First-principles data

Within DFT (PBEsol), a neutral vacancy on the tellurium sublattice in RbLiTe (P4/nmm) (simulation box of 48 atoms) is found to have a computed widest gap near the Fermi level of 1.584 eV and a computed gap between filled and empty levels of 0.852 eV. Within r2SCANh, cadmium on the indium site (6-fold site) in barium indate (Ba2In2O5) (Pmm2) (12.5% Cd substitution) (remark: doubtful: the k-mesh, or the interpolation on it, may be too coarse) is found to have a computed widest gap near the Fermi level of 0.937 eV, a net spin moment of the cell of 0.500 μB and a largest spin moment on one atom of 0.093 μB. Experiment gives Ba2In2O5 (Ima2) an optical gap of 2.94 eV (at an unstated temperature, by diffuse reflectance spectroscopy, on a polycrystal). Within hybrid DFT (HSE06), indium on the strontium site (9-fold site) in n = 3 Ruddlesden–Popper Sr4Ti3O10 (12.5% In substitution) is found to have a computed widest gap near the Fermi level of 3.392 eV and a computed gap between filled and empty levels of 0.000 eV. Experiment gives Sr4Ti3O10 (I4/mmm) a band gap of 3.39 eV (film, 49.3 nm, in the basal plane, ellipsometry and reflectivity). Platinum on the aluminum site in chalcopyrite copper aluminum sulfide (1 in every 8 substituted) was studied in hybrid DFT (HSE06), where its computed widest gap near the Fermi level equals 1.950 eV, its computed gap between filled and empty levels equals 0.000 eV and its largest spin moment on one atom equals 0.401 μB. Measurements on undoped CuAlS2 (chalcopyrite, I-42d) find a band gap of 3.5 eV. Within r2SCAN+D3(BJ), Te substituting for Cu in orthorhombic CuGeO3 (Pmma) (1 in 8) (remark: not the ground state) is found to have a computed widest gap near the Fermi level of 0.641 eV and a computed gap between filled and empty levels of 0.000 eV. As measured, undoped CuGeO3 (orthorhombic chain germanate, Pmma) has a band gap of 3.5 eV (optical absorption). Within r2SCAN+rVV10, a neutral Mg-on-Cr antisite in Mg2Cr3GaS8 (R-3m) (28-atom cell) (remark: not the ground state) is found to have a computed widest gap near the Fermi level of 1.183 eV and a computed gap between filled and empty levels of 0.000 eV. TiSi2C3 (Cm) was studied in BEEF-vdW, where its computed widest gap near the Fermi level equals 1.615 eV and its computed gap between filled and empty levels equals 1.615 eV. Within hybrid DFT (HSE06), tin on the yttrium site in Y2C3N6 (C2/m) (1 in every 6 substituted) is found to have a computed widest gap near the Fermi level of 1.861 eV and a computed gap between filled and empty levels of 0.000 eV. Iron on the technetium site in α-technetium trichloride (1 in every 6 substituted) was studied in PBE0-1/3 (remark: doubtful: the cells may be in different spin or electronic states, so their differences needn't come from the stated change), where its computed widest gap near the Fermi level equals 2.192 eV, its computed gap between filled and empty levels equals 2.192 eV and its largest spin moment on one atom equals 3.894 μB. Within DFT (LDA), cadmium on the calcium site in alpha-calcium fluoride (1 in every 16 substituted) is found to have a computed widest gap near the Fermi level of 5.882 eV and a computed gap between filled and empty levels of 5.882 eV. Experiment gives undoped CaF2 (Fm-3m) a band gap of 12.0 eV. Within DFT (r2SCAN), neutral barium on the strontium site in BaSr2S3 (P-3m1) (simulation box of 24 atoms) is found to have a computed widest gap near the Fermi level of 2.643 eV and a computed gap between filled and empty levels of 2.643 eV. Pt substituting for Zn in zinc-blende ZnS (F-43m) (1 in 16) was studied in vdW-DF-C09, where its computed widest gap near the Fermi level equals 1.229 eV and its computed gap between filled and empty levels equals 0.000 eV. In experiments on undoped ZnS (zincblende, F-43m), the band gap is 3.7 eV (300 K).